Calculated properties

crystal; space group; case; experiment; theory; remark; result
NbSe3; P21/m; -; -; HSE06+D3(BJ); -; electronic DOS in a window of about ±0.4 eV centered on the Fermi energy 0.227 states/eV per atom
24R-carborundum; -; W_Si (site 4 of 8), 4.17% W substitution; -; TASK; -; "cell spin magnetic moment 2.002 μ_B; largest single-site spin moment (m_max) 1.485 μ_B"
alpha-cristobalite silicon dioxide; -; -; volume = 14.27 Å³/atom (diffraction); HSE06; -; volume 15 A^3/atom
In3SbS6; #11; Si_Sb, 1 in every 4 substituted; -; HSE06; -; "calculated max. energy gap near EF 1.440 eV; calculated occupied-unoccupied gap 1.440 eV; cell spin magnetic moment 1 μ_B; largest single-site spin moment (m_max) 0.276 μ_B"
HgB2C8N8; #164; two-dimensional (2D) nanosheet, 1-layer-thick film; -; HSE12+SOC; -; valence band maximum below the vacuum level 11.0 eV
TaWMo(110); #107; 13.5-Å-thick slab; -; WC; -; electronic DOS in a window of about ±0.2 eV centered on the Fermi energy 0.638 states/eV per atom
Co5NiCu2; #25; V_Co× (next to 8 Co and 4 Cu), 32-atom simulation cell, with respect to the elemental phases; -; SevenNet-l3i5 (machine-learned potential); -; formation enthalpy 1.3 eV
UAgCu4; #216; Ta_U, 1 in every 4 substituted; -; r2SCAN; "not the ground state; doubtful: the cells may be in different spin or electronic states, so their differences needn't come from the stated change"; "electronic DOS in a window of about ±0.4 eV centered on the Fermi energy 0.680 states/eV per atom; spin polarization near EF 37.87 %; cell spin magnetic moment 6.78 μ_B; largest single-site spin moment (m_max) 2.080 μ_B"
Rh3Al; #127; Ag_Rh (12-fold site), 1 in every 24 substituted; -; HISS; -; electronic DOS in a window of about ±0.4 eV centered on the Fermi energy 0.457 states/eV per atom
YCo2Zn10; #12; V_Zn× (14-fold site), simulation box of 26 atoms; -; r²SCAN+rVV10; -; "electronic DOS in a window of about ±0.4 eV centered on the Fermi energy 0.388 states/eV per atom; spin polarization near EF -7.79 %; cell spin magnetic moment 5.991 μ_B; largest single-site spin moment (m_max) 1.640 μ_B"
Fe2Co2PtNi3; Pmm2; neutral Co vacancy (next to 2 Co, 4 Fe, 4 Ni and 2 Pt), 32-atom cell; -; r2SCAN; -; "electronic DOS in a window of about ±0.4 eV centered on the Fermi energy 0.631 states/eV per atom; spin polarization near EF -58.51 %; cell spin magnetic moment 47.62 μ_B; largest single-site spin moment (m_max) 3.299 μ_B"
Zr2Ta4Mo2SiGe3; #5; -; -; PBEsol; -; E_form -0.4 eV per atom
IrGe4; #152; Ca_Ir, 1 in every 6 substituted; -; SCAN; -; electronic DOS in a window of about ±0.4 eV centered on the Fermi energy 0.304 states/eV per atom
Ti2Ni; Fd-3m; Nb substituting for Ti (6-fold site), 1 in 16; -; r2SCAN; -; electronic DOS in a window of about ±0.4 eV centered on the Fermi energy 1.246 states/eV per atom
MgAu2Ga(10-10); #194; 11.4-Å-thick slab; -; MGGAC; -; vacuum work function 4.2 eV
YbAu3(001); #59; 10.4-Å-thick slab; -; HSE06; doubtful: it includes the strain energy of another functional's geometry; surface energy per unit area 0.8 J m-2
Sc2RhGa3; P63/mmc; (10-10) surface, 13.6 Å film; -; r²SCAN+rVV10; -; surface energy per unit area 1.5 J m-2
Zr2Co2Sn; #65; -; -; PET-OMat-S (machine-learned potential); -; wavenumber of the lowest-lying optical phonon at the Brillouin zone centre (negative if imaginary) 95.35 cm⁻¹
Pb3SSeTe(100); #12; 13.0-Å-thick slab; -; MS-B86bl; -; valence band maximum below the vacuum level 4.3 eV
Hf2Ti2Mn3Ir; Pmmm; -; -; PBEsol; -; calculated bandgap energy 0.0 eV
Au5In; P2/m; neutral In-on-Au antisite (site 2 of 3), 36-atom cell; -; PBEsol; -; electronic DOS in a window of about ±0.4 eV centered on the Fermi energy 0.291 states/eV per atom
Sn3GeO8; #8; Ge_Sn× (site 3 of 3), 36-atom simulation cell, with respect to the elemental phases; -; r²SCAN+D3(BJ); -; formation enthalpy 0.4 eV
Hf2Zr2Co2In5; P2/m; neutral In-on-Hf antisite, 33-atom cell, from the pure elements; -; PBEsol; -; formation enthalpy 1.4 eV
CaLa2O2(101); #139; 12.0-Å-thick slab; -; r2SCAN; -; "mean nearest-neighbour distance 2.606 angstrom; slab thickness between the outermost nuclei 10.35 angstrom; shortest interatomic distance d_min 2.260 angstrom"
La3Ag3In; #2; La_i×, simulation box of 28 atoms; -; r2SCAN; -; largest host-atom relaxation distance 0.409 angstrom
InSiTe3; -; P_Si in a sheet, 1 in every 6 substituted; -; HSE06; -; vacuum work function 4.5 eV
HfMoGe(100); #62; 10.4-Å-thick slab; -; vdW-DF2; doubtful: it includes the strain energy of another functional's geometry; surface energy per unit area 2.3 J m-2
Zr6C2N; -; (101)-oriented film, ~10 Å slab cut parallel to {301} of the tetragonal parent structure, with Si occupying the outermost C sites; -; HSE12s; -; calculated bandgap energy 0.0 eV
A15 Ti3Ir; Pm-3n; -; a = 5.009 Å (A15); r2SCAN; -; a-axis length 4.995 angstrom
SrCuInSeS2; #36; -; -; HSE06; -; calculated bandgap energy 1.5 eV
Sc3Si5; P1; neutral Si vacancy (8-fold site), 32-atom cell; -; LDA; -; electronic DOS in a window of about ±0.4 eV centered on the Fermi energy 0.385 states/eV per atom
MgTi2Pd4Zn; #166; -; -; r2SCAN; -; electronic DOS in a window of about ±0.4 eV centered on the Fermi energy 0.771 states/eV per atom